{"compound": "MgCd2HgTe4", "space_group": "Amm2, No. 38", "method": "PBE", "a [Å]": 4.673, "b-axis lattice constant [Å]": 9.320, "lattice parameter c [Å]": 13.20, "ρ_calc [g/cm³]": 5.548, "average nearest-neighbor distance ⟨d_NN⟩ [Å]": 2.847, "average distance from Hg to its 4 nearest neighbors [Å]": 2.873}
{"compound": "rhombohedral MoS2", "system": "two-dimensional structure, 2-layer stack", "measured": "MoS2 (2H monolayer, P63/mmc): ionisation energy 6.02 eV (monolayer, UPS)", "method": "r2SCAN+rVV10", "remark": "doubtful", "VBM depth below vacuum [eV]": 5.6}
{"compound": "ordered Zn0.25Cd0.75Te", "space_group": "P-43m, No. 215", "method": "LDA", "largest normal-mode wavenumber at the simulation cell's Brillouin-zone center [cm⁻¹]": 173.3, "ZnTe–CdTe mixing energy (F-43m endmembers as reference) [meV atom⁻¹]": 6.727}
{"compound": "ordered Hf0.5Zr0.5O2(001) slab", "space_group": "P2_1/m, No. 11", "system": "21.4 Å slab", "method": "RPBE", "remark": "doubtful: it includes the strain energy of another functional's geometry", "E_surf [J/m^2]": 0.7}
{"compound": "CuNiTe2(10-10) slab", "space_group": "P-3m1, No. 164", "system": "3.6 Å slab", "method": "PET-OMat-S (machine-learned potential)", "E_surf [J/m^2]": 0.4}
{"compound": "Al2GaAs3", "space_group": "Cc, No. 9", "method": "PBEsol+D3(BJ)", "remark": "doubtful", "m_e* [m_e]": 0.32}
{"compound": "Ti2Rh5Cu2Al5", "space_group": "P4mm", "method": "PBE", "net spin moment [μ_B/atom]": 0.0}
{"compound": "NaLiTa2O6", "space_group": "R3, No. 146", "method": "MACE-MPA-0 (machine-learned potential)", "Hill shear modulus [GPa]": 70.67, "E_VRH [GPa]": 172.7, "elastic stiffness constant C11 [GPa]": 200.6, "elastic stiffness constant C12 [GPa]": 41.04, "elastic stiffness constant C13 [GPa]": 60.77, "elastic stiffness constant C33 [GPa]": 206.3}
{"compound": "BaScAlB2O7", "space_group": "R3, No. 146", "method": "optB88-vdW", "m_e* [m_e]": 0.58}
{"compound": "Si2CO2", "space_group": "I-4m2, No. 119", "system": "two-dimensional structure, layer count 1", "method": "LDA", "VBM depth below vacuum [eV]": 7.6}
{"compound": "TaN", "space_group": "P6_3/mmc, No. 194", "system": "C_{N}, 1 in every 18 substituted", "method": "LAK", "density of states within about 0.4 eV of the Fermi energy [states/eV per atom]": 0.174}
{"compound": "WN", "space_group": "P6_3/mmc, No. 194", "system": "N_{i}⁰, supercell size: 32 atoms", "method": "PBEsol", "density of states within about 0.4 eV of the Fermi energy [states/eV per atom]": 0.337}
{"compound": "Sr4MoRuO8", "space_group": "Cmmm, No. 65", "method": "PBEsol+U", "remark": "doubtful: it includes the strain energy of another functional's geometry", "Sr2RuO4–Sr2MoO4 mixing energy (I4/mmm endmembers as reference) [meV atom⁻¹]": -71.58}
{"compound": "W2Se3Te", "space_group": "P3m1", "method": "HSE06@PBE", "computed widest DOS gap near the Fermi level E_F [eV]": 1.297, "computed highest occupied to lowest unoccupied eigenvalue gap [eV]": 1.297}
{"compound": "ZnSiO3", "space_group": "C2/m", "system": "neutral Si vacancy, 30-atom cell", "method": "HSE03", "computed widest DOS gap near the Fermi level E_F [eV]": 2.516, "computed highest occupied to lowest unoccupied eigenvalue gap [eV]": 0.000, "M_tot per cell [μ_B]": 4, "maximum atom-resolved spin moment [μ_B]": 0.652}
{"compound": "MoRuAl4", "space_group": "Cmmm", "system": "(100) surface, 4.5 Å film", "method": "PBE", "average nearest-neighbor distance ⟨d_NN⟩ [Å]": 2.609, "slab thickness between the outermost nuclei [Å]": 2.667, "shortest interatomic distance [Å]": 2.582}
{"compound": "zinc-blende InP(110) slab", "space_group": "F-43m, No. 216", "system": "4.2 Å slab", "measured": "bulk InP (zincblende, F-43m): band gap 1.34 eV (300 K, direct)", "method": "HSE06@PBE", "computed bandgap [eV]": 2.4}
{"compound": "ordered AlP0.2As0.8", "space_group": "R3m, No. 160", "method": "PBE", "computed smallest direct gap [eV]": 1.884}
{"compound": "CdMgZn2Te4", "space_group": "Pm, No. 6", "method": "r2SCAN+D3(BJ)", "largest normal-mode wavenumber at the simulation cell's Brillouin-zone center [cm⁻¹]": 268.9, "CdZn3Te4–CdMg3Te4 mixing energy (Pm endmembers as reference) [meV atom⁻¹]": 14.38}
{"compound": "Ag2CuAl(100) slab", "space_group": "I-4m2, No. 119", "system": "7.7 Å slab", "method": "PBE", "remark": "doubtful: it includes the strain energy of another functional's geometry", "E_surf [J/m^2]": 1.1}
{"compound": "GeSiN2O", "space_group": "Cc, No. 9", "system": "Si_{Ge}⁰, 30-site supercell, all Δμ = 0 relative to the elemental phases", "method": "r²SCAN", "remark": "doubtful: it includes the strain energy of another functional's geometry", "defect formation enthalpy ΔH_f [eV]": -2.9}
{"compound": "willemite-II Si3N4", "space_group": "I-43d, No. 220", "system": "Vac_{Si}⁰, supercell size: 28 atoms", "method": "PBE", "M_tot per cell [μ_B]": 4, "maximum atom-resolved spin moment [μ_B]": 0.235}
{"compound": "Ti3Pd5", "space_group": "P4/mmm, No. 123", "system": "Mg_{Ti} (next to 10 Pd and 4 Ti), 1 in every 12 substituted", "method": "PBEsol", "density of states within about 0.4 eV of the Fermi energy [states/eV per atom]": 0.783}
{"compound": "Sn3SSeTe(11-20) slab", "space_group": "P3m1, No. 156", "system": "8.5 Å slab", "method": "optB86b-vdW", "VBM depth below vacuum [eV]": 4.7}
{"compound": "WSe2", "system": "two-dimensional structure", "method": "PBEsol", "VBM depth below vacuum [eV]": 5.1}
{"compound": "Co2NiSi6(100) slab", "space_group": "I4/mmm, No. 139", "system": "3.8 Å slab", "method": "PBEsol", "E_surf [J/m^2]": 1.8}
{"compound": "NaLi2Sc3N3Cl3", "space_group": "Cm, No. 8", "method": "PET-MAD-S 1.6 (machine-learned potential)", "polycrystalline shear wave velocity [km s⁻¹]": 3.796, "θ_D^el [K]": 510.5}
{"compound": "ordered W0.5Mo0.5Se2", "space_group": "P-6m2, No. 187", "system": "Cl_{Se} (next to 3 Mo), 1 in every 16 substituted", "measured": "W0.5Mo0.5Se2 (monolayer, P63/mmc): optical gap 1.57 eV (monolayer, 300 K, photoluminescence)", "method": "optB86b-vdW", "computed widest DOS gap near the Fermi level E_F [eV]": 0.578, "computed highest occupied to lowest unoccupied eigenvalue gap [eV]": 0.000}
{"compound": "polar orthorhombic ZrO2(100) slab", "system": "5.3 Å slab", "measured": "ZrO2 (monoclinic, P21/c): mean surface energy 1.9 J/m² (surface enthalpy, derived from experimental data)", "method": "PBEsol", "E_surf [J/m^2]": 1.3}
{"compound": "WGe2", "space_group": "I4/mmm, No. 139", "system": "Vac_{Ge}⁰, 27-atom supercell, W-rich conditions", "method": "PBE", "defect formation enthalpy ΔH_f [eV]": 1.3}
{"compound": "WGeSi", "space_group": "I4mm, No. 107", "method": "TPSS", "density of states within about 0.4 eV of the Fermi energy [states/eV per atom]": 0.197}
{"compound": "YScN2(110) slab", "space_group": "P4/mmm, No. 123", "system": "21.3 Å slab", "method": "PBEsol", "remark": "doubtful: the gap is so narrow that the bands may be crossed or inverted", "computed bandgap [eV]": 0.0}